Calculations on W3Mo5N8 (space group Cm) (+2% biaxial strain in the (001) plane) with PET-OMat-S (machine-learned potential) yield an elastic strain energy of 11.93 meV/atom and a ⟨σ∥⟩ (tension positive) of 9.345 GPa.
Calculations on V2WMoSe8 (space group P-6m2, no. 187) with PBE yield a N(E) within ~0.4 eV of EF of 0.249 states/eV per atom, a near-EF spin polarization of -23.24 % and a largest single-site spin moment (m_max) of 1.256 μ_B.
With r2SCAN, we obtain for trirutile Ta2VO6 a net magnetization of 0.00 μ_B/atom.
Calculations on InGaP2 (space group Pmn21, no. 31) (uniaxial ε_[100] = +2%, ε⊥ = 0) with HSE06@PBE yield a calculated lowest direct bandgap of 1.738 eV. In the lab, unstrained Ga0.5In0.5P (alloy, F-43m) shows a band gap of 1.9 eV (298 K, direct, random alloy (disordered Ga/In)).
With LDA, we obtain for a 2D form of SnGeSSe (remark: doubtful) a CBM depth below vacuum of 3.98 eV.
With PBEsol, we obtain for Pt3NiAl4 (space group R3, no. 146) (+1% uniaxial strain parallel to [1-100]) a cell length a of 6.852 Å, a cell parameter along the c axis of 8.288 Å, a density ρ of 11.19 g/cc, a mean distance to the closest neighbouring atom of 2.510 Å, a minimum distance from Pt to its nearest neighbors of 2.506 Å and a distance from platinum to the furthest atom in its first coordination sphere of 3.049 Å.
Calculations on Fe2SeTe (space group P4/nmm, no. 129) (uniaxial ε_[110] = +3%, ε⊥ = 0) with PBE+D3(BJ) yield a net magnetization of 0.93 μ_B/atom.
With r2SCAN+rVV10, we obtain for a 2D form of TaWSe2S2 (remark: doubtful) a workfunction of 5.67 eV.
With PBE+D3(BJ), we obtain for W2Mo2S5Se3 (space group P3m1, no. 156) (biaxially strained by +3% in the (0001) plane) an elastic strain energy of 25.10 meV/atom and a ⟨σ∥⟩ (tension positive) of 7.086 GPa.
Calculations on a 2D form of WMoTe4 with PBEsol yield an ionization energy of 4.80 eV.
Calculations on BaMnSb2 (space group I4/mmm, no. 139) with rSCAN yield a net magnetization of 0.00 μ_B/atom.
With r2SCAN, we obtain for Ge3Si3N8 (space group Pm, no. 6) (biaxially strained by +1.5% in the (001) plane) a me* of 0.35 m_0.
With LDA, we obtain for TaNbC2 (space group Pmm2, no. 25) a N(E) within ~0.4 eV of EF of 0.761 states/eV per atom.
Calculations on 4H-SiC (space group P63mc, no. 186) with r2SCAN yield a volume of 10.4 Å3/atom. Experiment gives SiC (51-layer polytype, R3m) a volume of 10.34 Å³/atom (diffraction).
Calculations on GeSi3O8 (space group Immm, no. 71) with PBEsol yield a cell length a of 5.463 Å, a unit-cell parameter b of 5.991 Å, a cell parameter along the c axis of 6.040 Å, a density ρ of 4.786 g/cc, a mean distance to the closest neighbouring atom of 1.778 Å and a minimum distance from O to its nearest neighbors of 1.762 Å.
Calculations on zinc-blende GaAs (space group F-43m) (+2% biaxial strain in the (110) plane, other dimensions held) with MACE-MPA-0 (machine-learned potential) (remark: without LO-TO splitting) yield a highest Γ-point phonon frequency of 236 cm-1. Experiment gives unstrained GaAs (F-43m) a highest zone-centre phonon of 269 cm⁻¹ (far-infrared ellipsometry).